First-principles data

rock salt europium(II) oxide | r2SCAN, Reuss's bound at 300 K | B0 99 GPa [experiment: bulk modulus 97 GPa (halite, isothermal)]
γ-TiAl (P4/mmm) | AM05 | B0 122 GPa [experiment: TiAl (γ, P4/mmm): bulk modulus 111 GPa]
Ba4Ru3O10 (Cmce) | r2SCAN+D4 | B0 111 GPa [experiment: bulk modulus 113.3 GPa (X-ray diffraction to 5.4 GPa)]
chalcopyrite CuGaS2 (I-42d) | revPBE, under hydrostatic pressure | B0 69 GPa [experiment: bulk modulus 96 GPa]